First-principles data

DFT (PBEsol) gives the (101) surface of Bi2O2Se (I4/mmm) (7.4 Å film) a mean distance to the nearest neighbour of 2.320 Å, a distance between the film's outermost nuclei of 5.802 Å and a shortest distance between two atoms of 2.160 Å.
hybrid DFT (HSE06) gives ZnCd₂Hg₃S₃Te₃ (Cm) a computed gap between filled and empty levels of 0.184 eV.
SevenNet-l3i5 (machine-learned potential) predicts that Mg₄Zn₂CdO₇ (C2/m) has a shear modulus (Hill average) of 73.06 GPa, a Young's modulus (Hill average) of 189.3 GPa, a highest zone-centre vibration of the computed cell of 557.4 cm⁻¹, an energy of mixing from Mg4Zn3O7 and Mg4Cd3O7 in the C2/m structure of 16.16 meV/atom, a Poisson's ratio (Hill average) of 0.295 and a longitudinal speed of sound in a polycrystal of 7.004 km/s.
DFT (PBE) predicts that B2 CoTi has a density of states within about 0.2 eV of the Fermi level of 0.903 states/eV per atom, a mean Fermi velocity of 3.387 10⁵ m/s, a spin polarisation near the Fermi level of 40.24 % and a largest spin moment on one atom of 0.966 μB.
WC predicts that Ga₆PN₅ (P31m) has a mean electron effective mass of 0.13 m_e.
DFT (r2SCAN) predicts that N substituting for O (site 4 of 4) in Mg4Zn3O7 (C2/m) (1 in 21) (remark: doubtful: it includes the strain energy of another functional's geometry) has a substitution energy of 5.3 eV.
DFT (PBEsol) predicts that NaLiTa₂O₆ (R3) has a formation energy of -2.7 eV/atom.
DFT (LDA) predicts that the Vac_Se⁰ defect in a sheet of hafnium diselenide (HfSe₂) (36-atom supercell, Hf-rich conditions) (remark: doubtful: it includes the strain energy of another functional's geometry) has a formation energy of 1.3 eV.
r2SCAN+rVV10 gives a sheet of HfZr₂SnSe₈ (C2/m) (2 layers thick) an ionization energy of 6.1 eV.
DFT (PBEsol) gives CsInO₂ (P6₃/mmc) a volume of 17 Å³/atom.
In the lab, CaSe (Fm-3m) shows a formation enthalpy of -368.2 kJ/mol (single crystal, 298 K). DFT (r2SCAN) gives rock-salt calcium selenide (Fm3̄m) (remark: doubtful: it includes the strain energy of another functional's geometry) a formation energy of -2.3 eV/atom.
hybrid DFT (HSE06) gives BaCaHfTiO₆ (I4̄) (remark: doubtful: it includes the strain energy of another functional's geometry) an energy of mixing from BaCaTi2O6 and BaCaHf2O6 in the I-42m structure of 4.704 meV/atom.
HSE06@PBE predicts that a sheet of ordered In₀.₅Ga₀.₅Se (P6₃mc) (3 layers thick) has a computed band gap of 1.4 eV.
In the lab, Al2O3 (phase not stated) shows an electron affinity of 1.92 eV. DFT (PBE) gives a θ-alumina(110) slab (film thickness 8.6 Å) an electron affinity of 3.2 eV.
DFT (PBE) gives the Vac_Mo⁰ defect (site 2 of 2) in molybdenum mononitride (MoN) (P6₃/mmc) (32-atom supercell) a density of states within about 0.4 eV of the Fermi level of 0.420 states/eV per atom.
DFT (PBE) predicts that Zr₃Cu₄Si₂ (P6̄2m) has a density of states within about 0.4 eV of the Fermi level of 0.393 states/eV per atom.
DFT (PBEsol) gives HfV₂TiO₈ (Pmmm) a net magnetic moment of 0.2 μB/atom.
PBE0@PBE predicts that the Vac_Cl⁰ defect in RbO₃Cl (R3m) (35-atom supercell) (remark: doubtful) has a computed widest gap near the Fermi level of 4.122 eV.
When MnTiO3 (R-3) is measured, a = 5.155, c = 14.18 Å (pyrophanite, ilmenite type, 298 K, X-ray diffraction). DFT (PBE) predicts that manganese titanate-I has a lattice constant a of 5.142 Å and a lattice constant c of 14.33 Å.
DFT (PBEsol) gives Cu₃Zr₂Zn (P3̄m1) a volume of 15 Å³/atom.
As measured, OsSi (P213) has a band gap of 0.34 eV (direct). HSEsol predicts that FeSi-type osmium monosilicide has a computed band gap of 1.1 eV.
MS2 predicts that the Sn_Si⁰ defect (site 11 of 11) in ordered Sn₀.₁₈₇₅Ge₀.₁₂₅Si₀.₆₈₇₅ (Cm) (48-atom supercell, elemental reference states) (remark: doubtful: it includes the strain energy of another functional's geometry) has a formation energy of -0.1 eV.
PBE+D3(BJ) gives a sheet of NbMoS₄ (C2/m) (2 layers thick) a cleavage energy of 0.6 J/m2.
DFT (PBEsol) predicts that an ordered Hf₀.₅Zr₀.₅Se₂(100) slab (I4̄m2) (film thickness 7.9 Å) has a computed band gap of 0.4 eV.
PET-OMat-S (machine-learned potential) predicts that the (010) surface of PtNiSi2 (Pmn21) (10.8 Å film) has a surface energy of 1.6 J/m2.
PBE+D3(BJ) predicts that a (0001)-oriented surface of bismuth oxide (Bi₂O₃) (R3̄c) (film thickness 4.6 Å) (remark: doubtful: it includes the strain energy of another functional's geometry) has a surface energy of 0.7 J/m2.
DFT (PBE) predicts that the (100) surface of Ca2Sb (I4/mmm) (9.4 Å film) has a work function of 2.0 eV.
MACE-MPA-0 (machine-learned potential) gives MgCdZn₆O₈ (Imm2) a shear modulus (Hill average) of 28.18 GPa, a Young's modulus (Hill average) of 77.58 GPa, a highest zone-centre vibration of the computed cell of 548.3 cm⁻¹ and an energy of mixing from MgZn3O4 and CdZn3O4 in the Amm2 structure of 2.653 meV/atom.
DFT (PBEsol) predicts that ZnCd3Te4 (P-43m) has a birefringence (extraordinary less ordinary index) of 0.000.
PBE+D3(BJ) predicts that a neutral C vacancy (3-fold site) in GeSi3C3Sn (Pmm2) (32-atom cell, from the pure elements) (remark: doubtful: it includes the strain energy of another functional's geometry) has a formation energy of 1.9 eV.
LAK gives the Co_Li defect in lithium nitrate (LiNO₃) (R3̄c) (substitution level 1/8) (remark: doubtful) a computed widest gap near the Fermi level of 0.990 eV.
As measured, HgTe (F-43m) has a shear modulus of 14.7 GPa, a Young's modulus of 39.4 GPa (290 K, Hill average from single-crystal stiffnesses), a C11 of 59.7 GPa, a C12 of 38.1 GPa (zincblende, 290 K), a C44 of 20.4 GPa (single crystal, 290 K) and a Poisson's ratio of 0.344 (isotropic average of measured elastic constants). DFT (LDA) predicts that zinc-blende mercury telluride (remark: doubtful) has a shear modulus (Hill average) of 13.07 GPa, a Young's modulus (Hill average) of 35.84 GPa, an elastic constant C11 of 55.90 GPa, an elastic constant C12 of 41.82 GPa, an elastic constant C44 of 19.75 GPa and a Poisson's ratio (Hill average) of 0.372.